Calculated properties

ordered Zr₀.₂₅Ti₀.₇₅O₂ (C222) by PBE → mean atomic volume 12.4 Å3/atom
zinc-blende GaN, biaxial ε∥ = +1%, (001) plane by r2SCAN → mean atomic volume 11.5 Å3/atom [measured: unstrained GaN (P63mc): volume = 11.52 Å³/atom (diffraction)]
Ni₅Au₂ (C2/m), biaxial ε∥ = -2%, (001) plane by EAM (force field) → mean atomic volume 12.5 Å3/atom
ordered Hf₀.₅Zr₀.₅TaSi₂ (Pmm2), biaxial ε∥ = +1%, (001) plane by r2SCAN → mean atomic volume 17.0 Å3/atom
MnNiCl2I2 (Cm), +0.8% uniaxial strain along [001] by LDA → mean atomic volume 23.0 Å3/atom
ZnHfO₃ (R3c), biaxial ε∥ = -2%, (112̄0) plane by SevenNet-l3i5 (machine-learned potential) → mean atomic volume 11.6 Å3/atom
β-Si₃N₄ (P6₃/m), -2.4% [11̄00] uniaxial strain by PBEsol → mean atomic volume 10.4 Å3/atom [measured: unstrained Si3N4 (P63/m): volume = 10.39 Å³/atom (150 K, diffraction)]
sphene (CaTiSiO₅) (C2/c), biaxial ε∥ = +3%, (100) plane by SevenNet-0 (machine-learned potential) → mean atomic volume 12.4 Å3/atom [measured: unstrained CaTiSiO5 (C2/c): volume = 11.45 Å³/atom (diffraction)]
CsAgF₃ (I4/mcm), biaxial ε∥ = +0.8%, (001) plane by CHGNet 0.3.0 (machine-learned potential) → mean atomic volume 19.6 Å3/atom [measured: unstrained CsAgF3 (I4/mcm): volume = 17.94 Å³/atom (diffraction)]
Sc3TiN4 (Pm-3m), +0.75% biaxial strain in the (110) plane by PET-OMAD-S (machine-learned potential) → mean atomic volume 10.7 Å3/atom
Na₂H₂OS (Pm) by PBEsol → mean atomic volume 14.0 Å3/atom
ordered Sn₀.₀₆₂₅Ge₀.₁₈₇₅Si₀.₇₅ (R3m), biaxial ε∥ = -1.5%, (0001) plane by PET-MAD-S 1.6 (machine-learned potential) → mean atomic volume 20.9 Å3/atom
In₃B₃P₅As (P3m1) by PBE → mean atomic volume 18.9 Å3/atom
CuSe (F4̄3m) by r2SCAN → mean atomic volume 20.2 Å3/atom [measured: CuSe (P63/mmc): volume = 19.31 Å³/atom (diffraction)]
PbAl2TiO6 (P4/mmm), at 2.5 GPa by PBE → mean atomic volume 10.1 Å3/atom
PdSi (P2₁3) by SevenNet-0 (machine-learned potential) → mean atomic volume 14.4 Å3/atom [measured: PdSi (Pnma): volume = 14.51 Å³/atom (diffraction)]